Calculated properties

When cubic GeS (Fm$\bar{3}$m) (at 15 GPa) is calculated with DFT (PBEsol), the mean atomic volume is 16 Å³/atom. As measured, GeS (Pnma) at ambient pressure has a volume of 20.48 Å³/atom (diffraction).

We ran DFT (PBE) on ScCu2GaO4 (P-3m1) (-1.5% biaxial strain in the (0001) plane) (remark: doubtful) and found that its reciprocal of the direction-averaged inverse hole effective mass is 1.280 mₑ.

When Ca2Ge (Pnma) (-0.5% biaxial strain in the (001) plane) is calculated with PET-MAD-S 1.6+D3(BJ) (machine-learned potential), the mean atomic volume is 27 Å³/atom. As measured, unstrained Ca2Ge (P63mc) has a volume of 31.39 Å³/atom (diffraction).

We ran DFT (PBEsol) on orthorhombic VNbO$_{4}$ (Cmmm) (ε$_{biax}$ = +3% in the (010) plane) and found that its magnetization M is 0.3 Bohr magnetons per atom.

When Cu2SSe (P3m1) (-0.75% uniaxial strain along [0001]) is calculated with PBEsol+SOC, the near-Fermi-level density of states (DOS, window half-width ≈ 0.4 eV) is 0.353 states/eV per atom.

We ran DFT (r2SCAN) on B1 LaP (ε$_{biax}$ = +2.4% in the (001) plane) and found that its strain-induced change in total energy is 16.97 meV atom⁻¹ and its mean in-plane stress (negative in compression) is 3.883 GPa.

When Ti5C2N3 (R-3m) is calculated with DFT (PBE), the near-Fermi-level density of states (DOS, window half-width ≈ 0.2 eV) is 0.319 states/eV per atom.

We ran DFT (r2SCAN) on rhombohedral Zr$_{4}$MoC$_{5}$ (R$\bar{3}$m) (+2.4% [0001] uniaxial strain) and found that its near-Fermi-level density of states (DOS, window half-width ≈ 0.2 eV) is 0.208 states/eV per atom, its strain-induced change in total energy is 8.810 meV atom⁻¹ and its uniaxial stress σ (positive in tension) is 9.770 GPa.

We ran DFT-LDA on Rb6TlAlO6 (Cm) and found that its computed band gap is 1.2 eV.

We ran MACE-MPA-0 (machine-learned potential) on ZrTiN2 (P4/mmm) (+2.4% biaxial strain in the (001) plane) and found that its strain-induced change in total energy is 19.88 meV atom⁻¹ and its mean in-plane stress (negative in compression) is 11.39 GPa.

When cubic MnCo$_{3}$ (Pm$\bar{3}$m) is calculated with MEAM (force field), the speed of sound (longitudinal, polycrystalline) is 5.778 km s⁻¹, the polycrystalline transverse sound velocity is 2.916 km s⁻¹ and the elastic-constant Debye temperature T$_{D}$ is 435.4 K.

When tetragonal ScFeBC (P4mm) is calculated with DFT (r2SCAN) (remark: doubtful: it includes the strain energy of another functional's geometry), the heat of formation is -0.2 eV/atom.

We ran DFT (PBE) on orthorhombic ScFe$_{10}$Si$_{2}$ (Immm) and found that its computed band gap on the k-point mesh, which may exceed the true gap (0 if below 0.1 eV) is 0.00 eV.

We ran DFT-LDA on an atomically thin sheet of MoS$_{2}$ (biaxial strain ε$_{∥}$ = +2.4%) and found that its electron affinity (EA) is 4.6 eV.

We ran DFT (PBEsol) on a sheet of WS2 (-2% biaxial strain in its plane) and found that its strain-induced change in total energy is 14.37 meV atom⁻¹ and its mean normal membrane stress (tension positive) is -4.193 N/m.

When trigonal Si$_{2}$CGe (P3m1) (+1.6% [11$\bar{2}$0] uniaxial strain) is calculated with DFT (PBEsol), the near-Fermi-level density of states (DOS, window half-width ≈ 0.2 eV) is 0.186 states/eV per atom and the uniaxial stress σ (positive in tension) is 1.804 GPa.

When bcc Fe (Im-3m) (+2% biaxial strain in the (001) plane, other dimensions held) is calculated with PET-OMat-S (machine-learned potential), the strain-induced change in total energy is 8.108 meV atom⁻¹ and the mean in-plane stress (negative in compression) is 5.588 GPa.

We ran DFT (PBEsol) on hexagonal MnFe$_{3}$ (P$\bar{6}$m2) and found that its heat of formation is 0.0 eV/atom.

We ran DFT (PBEsol) on rhombohedral Sc$_{3}$In$_{2}$N$_{5}$ (R$\bar{3}$m) (ε$_{biax}$ = -1.5% in the (0001) plane) and found that its mean atomic volume is 11 Å³/atom.

We ran DFT (r2SCAN) on Hf2ZrTiSe8 (I-4) (remark: doubtful) and found that its electron effective mass is 2.11 mₑ.

We ran DFT (PBEsol) on cubic BaBrI (F$\bar{4}$3m) (at 4 GPa) and found that its a-axis length is 7.620 angstrom, its theoretical density is 5.167 g/cm3 and its average nearest-neighbor distance is 3.299 angstrom. Experimentally, BaBrI (Pnma) has a density of 5.2 g/cm³ (single crystal, Eu-doped).

When Na2S (P63/mmc) is calculated with GW (G0W0 from LDA), the computed band gap is 3.2 eV.

We ran DFT (PBEsol) on trigonal Ge$_{3}$Si$_{5}$ (P3m1) ((0001) plane strained biaxially by -1.5%, remaining dimensions unchanged) and found that its average nearest-neighbor distance is 2.356 angstrom, its distance from germanium to the closest atom in its first coordination shell is 2.366 angstrom and its d$_{max}$ from Ge to its first coordination shell is 2.449 angstrom.

When tetragonal K$_{2}$ClBr (P4/mmm) (at 3 GPa) is calculated with DFT (PBE), the a-axis length is 4.415 angstrom, the c is 6.244 angstrom, the theoretical density is 2.641 g/cm3, the average nearest-neighbor distance is 3.122 angstrom, the distance from bromine to the closest atom in its first coordination shell is 3.122 angstrom and the d$_{max}$ from Br to its first coordination shell is 3.122 angstrom.

We ran PET-OMAD-S (machine-learned potential) on orthorhombic HfNbSiGe (Pmm2) and found that its compression modulus is 135 GPa.

When tetragonal BaSrZr$_{2}$O$_{6}$ (P4/mmm) (ε$_{biax}$ = -0.75% in the (001) plane) is calculated with HSE06@PBE, the computed band gap is 5.1 eV.

When rhombohedral SnSiC$_{2}$ (R3m) is calculated with optB88-vdW (remark: without LO-TO splitting), the highest phonon wavenumber at q = 0 (without LO–TO splitting) is 782 cm-1.

When galena (PbS) (Fm$\bar{3}$m) (at 6 GPa) is calculated with DFT-LDA (remark: doubtful: the k-points may have missed a band edge, or a crossing of bands), the computed lowest direct bandgap is 0.351 eV. When PbS (rocksalt, Fm-3m) at ambient pressure is measured, the smallest direct gap is 0.41 eV (300 K, direct).

We ran MACE-MPA-0 (machine-learned potential) on tetragonal Ni$_{2}$In$_{2}$SnSb (P$\bar{4}$m2) (remark: without LO-TO splitting) and found that its highest phonon wavenumber at q = 0 (without LO–TO splitting) is 171 cm-1.

We ran DFT (r2SCAN) on rhombohedral HfTa$_{2}$MoC$_{4}$ (R3m) and found that its a-axis length is 3.166 angstrom, its c is 31.03 angstrom, its theoretical density is 12.65 g/cm3, its average nearest-neighbor distance is 2.227 angstrom, its distance from hafnium to the closest atom in its first coordination shell is 2.268 angstrom and its d$_{max}$ from Hf to its first coordination shell is 2.288 angstrom.

When monoclinic CoNi$_{3}$Si$_{4}$ (Pm) is calculated with DFT (r2SCAN), the heat of formation is -0.5 eV/atom.

When rhombohedral FeNiSi$_{4}$ (R$\bar{3}$m) is calculated with r2SCAN+rVV10, the mean atomic volume is 13 Å³/atom.